Simulation summary

* WMoO4 [P-6m2], biaxially strained by +1% in the (0001) plane: PBE+D3(BJ) a-axis lattice constant 2.845 Å, length of lattice vector c 9.969 Å, calculated density 8.171 g cm⁻³, mean nearest-neighbour (NN) spacing 2.047 Å, d_min(Mo–first shell) 2.043 Å, maximum first-shell bond length around molybdenum 2.043 Å
* CsCl-type ScRu, uniaxial strain ε = -2.4% along [001]: MACE-MPA-0 (machine-learned potential) lowest zone-center optical phonon frequency (negative if imaginary) 158.6 1/cm
* Tl3AsSe3 [R3m], (10-10)-plane biaxial strain: +2%, cell clamped out of plane: DFT-PBE strain energy 1.813 meV per atom, mean in-plane stress (negative in compression) 0.429 GPa
* SnSi2Ge3 [I-4m2], biaxially strained by +0.75% in the (001) plane: DFT-PBEsol (remark: without LO-TO splitting) maximum zone-center phonon frequency (no LO-TO splitting) 378 1/cm
* BiSbS2I2 [Pmn21], uniaxial strain ε = +0.5% along [100]: PBE+D3(BJ) mean atomic volume 29 Å³ per atom
* Al2PAs [P-4m2], +1.5% shear strain between [001] and [110]: DFT-PBE lowest zone-center optical phonon frequency (negative if imaginary) 87.38 1/cm, one-third of the trace of the high-frequency dielectric tensor 8.835
* Ge3Sb2Se3Te3 [C2/m]: DFT (LDA) formation energy per atom -0.1 eV/atom
* InPd2BiSb2 [R3m]: PET-OMat-S (machine-learned potential) C44 16.44 GPa
* ZrSnSe4 [P-3m1]: HSE06@PBE theoretical energy band gap 1.0 eV
* InAlSb2 [R3m]: DFT-PBE theoretical energy band gap 0.5 eV
* SnGe [P2/c]: PBEsol+SOC mean density of states in a window of roughly ±0.2 eV centred on EF 0.467 states/eV per atom
* ZrSiO4 [F-43m]: PBE+U mean atomic volume 24 Å³ per atom [experiment: ZrSiO4 (I41/amd): volume 10.94 Å³/atom (diffraction)]